Computed values

Task: estimate the B3PW91 result for LaSF in P4/nmm.
Answer: theoretical band gap 2.82 eV
When it is measured, the band gap is 2.8 eV (optical absorption edge).

Q: What does r²SCAN give for the Ba-Ca-Pd compound BaCa3Pd in Pm-3m?
A: The theoretical density is 3.095 g/cm3, the mean nearest-neighbour (NN) spacing is 3.141 Å, the length of lattice vector a is 5.802 Å and the ⟨dNN⟩ (Ca site, 2-fold coordination) is 2.901 Å.

Task: estimate the r²SCAN result for Al4CdP4Te in R3m (+1% [11-20] uniaxial strain).
Answer: length of lattice vector a 3.963 Å, c-axis length 50.18 Å, theoretical density 3.422 g/cm3, mean nearest-neighbour (NN) spacing 2.421 Å, shortest center-to-vertex distance in the P coordination polyhedron 2.385 Å and largest P–ligand distance in the first coordination shell 2.486 Å

Q: What does GGA-PBEsol give for AlGaB2P4 in Amm2 ((001) biaxial strain, ε∥ = -3%, ε⊥ = 0)?
A: The min. optical phonon freq. at Γ (imag. as negative) is 89.77 cm⁻¹.

Task: estimate the r²SCAN result for the Sc-Ta-Al compound ScTaAl4 in F-43m.
Answer: theoretical density 5.583 g/cm3, mean nearest-neighbour (NN) spacing 2.743 Å, length of lattice vector a 7.350 Å and ⟨dNN⟩ (Ta site, 16-fold coordination) 3.081 Å

Task: estimate the r²SCAN+rVV10 result for the Ru-Pt-Al compound Ru4PtAl5 in P4/mmm (remark: doubtful: it includes the strain energy of another functional's geometry).
Answer: formation energy per atom -0.82 eV per atom

Q: What does GGA-PBEsol give for Al4HgAs4S in R3m?
A: The average electron effective mass is 0.11 m0.

Q: What does HISS give for the Rh-Zn-In compound Rh2ZnIn in P4/mmm ((110) biaxial strain, ε∥ = +2%, ε⊥ = 0)?
A: The average DOS within approximately ±0.2 eV of the Fermi level is 0.252 states/eV per atom, the average electron speed at the Fermi level is 8.187 10⁵ m/s, the strain energy is 15.33 meV atom⁻¹ and the ⟨σ∥⟩ (tension positive) is 7.889 GPa.

Q: What does GGA-PBEsol give for Sn3C in Imm2?
A: The theoretical band gap is 0.00 eV.

Task: estimate the HSE06 result for Cs4SiGeS6 in Cm (at 2 GPa).
Answer: atomic volume 31.4 Å3/atom

Task: estimate the MACE-MPA-0 (machine-learned potential) result for the La-Pd-Sn compound La2PdSn3 in Cm.
Answer: min. optical phonon freq. at Γ (imag. as negative) 51.99 cm⁻¹

Task: estimate the PET-OMAD-S (machine-learned potential) result for Mg2HfTiN4 in P2/m (+1.5% uniaxial strain along [001], other dimensions held).
Answer: strain energy 3.226 meV atom⁻¹ and longitudinal stress in uniaxial tension (+) or compression (−) 6.528 GPa

Task: estimate the SevenNet-l3i5 (machine-learned potential) result for Al2GaPdIr2Ti3 in Amm2.
Answer: compression modulus 155 GPa

Task: estimate the PBEsol0 result for In5GaP5As in P3m1 (-2% biaxial strain in the (11-20) plane).
Answer: theoretical band gap 1.52 eV

Task: estimate the r²SCAN+rVV10+SOC result for the magnesium tin zinc telluride MgSnZn2Te4 in I-4.
Answer: theoretical band gap 0.74 eV

Task: estimate the PET-OMAD-S (machine-learned potential) result for the beryllium magnesium cadmium telluride BeMg2CdTe4 in Cm.
Answer: formation energy per atom -0.56 eV per atom